With vdW-DF2, we obtain for CoIn2 (space group Fddd) (remark: doubtful: it includes the strain energy of another functional's geometry) an E_form of 0.29 eV atom⁻¹.
Calculations on Ga2Al4As5P (space group P3m1) with optB88-vdW (remark: doubtful: it includes the strain energy of another functional's geometry) yield an E_form of -0.52 eV atom⁻¹.
With GGA-PBEsol, we obtain for AmO2 (americium dioxide) (space group I41/amd) an E_form of -3.00 eV atom⁻¹. As measured, AmO2 (Fm-3m) has a formation enthalpy of -932.3 kJ/mol (298 K, solution calorimetry).
With DFT-LDA, we obtain for MnRuFeAl (space group F-43m) (remark: not the ground state) an E_form of -0.23 eV atom⁻¹.
With SevenNet-l3i5 (machine-learned potential), we obtain for Hf4Ga2GeC (space group P-3m1) an E_form of -0.59 eV atom⁻¹.
Calculations on Co4CuAl3 (space group P4mm) with PET-OMat-S (machine-learned potential) yield an E_form of -0.18 eV atom⁻¹.
With mBEEF, we obtain for SnSi5 (space group C222) an E_form of 0.10 eV atom⁻¹.
With GAM, we obtain for FeCo7 (space group Pmmm) (remark: doubtful: it includes the strain energy of another functional's geometry) an E_form of 0.01 eV atom⁻¹.
Calculations on TiFe2Si3 (space group Cmmm) with DFT-LDA yield an E_form of -0.44 eV atom⁻¹.
With GGA-PBEsol, we obtain for Cr4Fe3Ni (space group P-4m2) (remark: doubtful) an E_form of 0.08 eV atom⁻¹.
Calculations on ZrTaCoSi2 (space group I-4m2) with SevenNet-0 (machine-learned potential) yield an E_form of -0.60 eV atom⁻¹.
Calculations on NaBaTeF (space group P4/nmm) with PET-MAD-S 1.6+D3(BJ) (machine-learned potential) yield an E_form of -2.59 eV atom⁻¹.
Calculations on Ca4As2ClI (space group R-3m) with SCAN+rVV10 (remark: doubtful: it includes the strain energy of another functional's geometry) yield an E_form of -1.79 eV atom⁻¹.
With GGA-PBEsol, we obtain for Pb4Cd4S7Se (space group P3m1) an E_form of -0.45 eV atom⁻¹.
Calculations on V2Ni3Zn (space group P4/mmm) with PET-OMat-S (machine-learned potential) yield an E_form of -0.21 eV atom⁻¹.
With GGA-PBEsol, we obtain for Zr5Ni2Ag (space group P-4m2) an E_form of -0.08 eV atom⁻¹.
With MACE-MPA-0 (machine-learned potential), we obtain for Hf5RhIr4 (space group P4/mmm) an E_form of -0.90 eV atom⁻¹.
With r2SCAN+SOC, we obtain for Ca2MgZnN (space group P4/mmm) an E_form of -0.51 eV atom⁻¹.
Calculations on a two-dimensional crystal of SnGeAs4Se8 with r²SCAN (remark: doubtful: it includes the strain energy of another functional's geometry) yield an E_form of -0.12 eV atom⁻¹.
Calculations on MnPd3Ag4 (space group Immm) (FM) with LAK (remark: doubtful: it includes the strain energy of another functional's geometry) yield an E_form of -0.13 eV atom⁻¹.
With PET-OMat-S (machine-learned potential), we obtain for MnFe3PtCo (space group Pmm2) an E_form of -0.02 eV atom⁻¹.
With HSE, we obtain for FeCo2Ni9 (space group P4/mmm) (remark: doubtful: it includes the strain energy of another functional's geometry) an E_form of -0.13 eV atom⁻¹.
Calculations on Mg2LuBiO6 (space group R3) with MACE-MPA-0 (machine-learned potential) yield an E_form of -2.46 eV atom⁻¹.
With GGA-PBEsol, we obtain for CuAgCdSnSe2Te2 (space group P1) an E_form of -0.24 eV atom⁻¹.
With GGA-PBEsol, we obtain for Pb5HgSe3Te3 (space group P3m1) an E_form of -0.36 eV atom⁻¹.
With GGA-PBEsol, we obtain for Sc8AsP3Sb4 (space group I4/mmm) an E_form of -1.13 eV atom⁻¹.
With r²SCAN, we obtain for CaAuCd3 (space group I4mm) an E_form of -0.38 eV atom⁻¹.
With LAK, we obtain for BaAl2ZrO6 (space group R32) an E_form of -3.17 eV atom⁻¹.
With SCAN, we obtain for LiZr3O6 (space group Cm) (remark: doubtful: it includes the strain energy of another functional's geometry) an E_form of -3.41 eV atom⁻¹.
With PET-OMat-S (machine-learned potential), we obtain for Cs2MgCdP2 (space group P-4m2) an E_form of -0.50 eV atom⁻¹.
With MACE-MPA-0 (machine-learned potential), we obtain for Pt2AgS4 (space group P2/m) an E_form of -0.29 eV atom⁻¹.
Calculations on BaCa3Se4 (space group Imma) with DFT-LDA (remark: doubtful: it includes the strain energy of another functional's geometry) yield an E_form of -2.01 eV atom⁻¹.